Simulation summary

According to bond-order (force field), tetragonal ZnCdTe$_{2}$ (#115) (-1.5% uniaxial strain along [110]) has a volume of 30.5 Å³ per atom.
According to PET-OMAD-S (machine-learned potential), rhombohedral LaNa$_{3}$S$_{3}$ (#148) has a lowest optical phonon at the zone centre (negative if imaginary) of 67.54 cm⁻¹.
At the rVV10 level, SiS2 (P42/nmc) shows a volume of 21.2 Å³ per atom. As measured, SiS2 (I-42d) has a volume of 21.34 Å³/atom (diffraction).
According to TM, trigonal TiMo$_{5}$ (#164) has a density of states within about 0.2 eV of the Fermi level of 0.528 states/eV per atom.
At the rev-vdW-DF2 level, tetragonal Hg$_{2}$Zn$_{3}$Te$_{5}$ (#119) (+3% biaxial strain in the (001) plane) shows an energy relative to the unstrained cell of 7.636 meV/atom and a mean in-plane stress, positive in tension of 1.255 GPa.
According to DFT (LDA), monoclinic La$_{4}$MoSbSe$_{2}$ (#10) (remark: doubtful: it includes the strain energy of another functional's geometry) has an energy of formation of -0.91 eV per atom.
According to DFT-r2SCAN, rhombohedral PtSc$_{2}$SnO$_{6}$ (#146) has a density of states within about 0.2 eV of the Fermi level of 0.677 states/eV per atom.
According to B3LYP, triclinic GaBrF (#2) has a calculated smallest direct gap of 3.966 eV.
According to LAK, orthorhombic Ag$_{2}$Zn$_{5}$Al (#55) has a density of states within about 0.4 eV of the Fermi level of 0.290 states/eV per atom.
At the DFT-r2SCAN level, tetragonal SrCoCdGa$_{2}$ (#123) shows a density of 6.239 g/cm³, a mean distance to the nearest neighbour of 2.533 Å, a lattice constant a of 4.607 Å, a lattice constant c of 4.996 Å and a mean distance from the Cd site to its 2 nearest neighbours of 2.498 Å.
At the PET-OMAD-S (machine-learned potential) level, monoclinic Pb$_{5}$S$_{2}$Se$_{2}$Te (#12) (remark: without LO-TO splitting) shows a top optical phonon of 185 cm⁻¹.
According to AM05, monoclinic CoSi (cobalt monosilicide) (#12) has a density of states within about 0.2 eV of the Fermi level of 0.494 states/eV per atom.
According to DFT-r2SCAN, cubic Ru$_{2}$NiAl (#225) (-0.5% biaxial strain in the (001) plane) has a density of states within about 0.2 eV of the Fermi level of 1.089 states/eV per atom, a mean Fermi velocity of 2.818 10⁵ m/s, an energy relative to the unstrained cell of 0.588 meV/atom and a mean in-plane stress, positive in tension of -1.279 GPa.
According to HSE06+D3, trigonal Mo$_{2}$W$_{2}$S$_{7}$Te (#156) (+1.6% uniaxial strain along [11-20], other dimensions held) has a calculated smallest direct gap of 1.429 eV, a hole mass (harmonic mean over directions) of 1.156 m_e, an energy relative to the unstrained cell of 2.866 meV/atom and a uniaxial stress, positive in tension of 3.638 GPa.
According to DFT-r2SCAN, monoclinic Ba$_{2}$Bi$_{2}$O$_{7}$ (#12) has an energy of formation of -1.68 eV per atom.
At the r2SCAN+rVV10 level, hexagonal Mo$_{3}$WSe$_{8}$ (#187) (remark: doubtful: it includes the strain energy of another functional's geometry) shows an energy of formation of -0.71 eV per atom.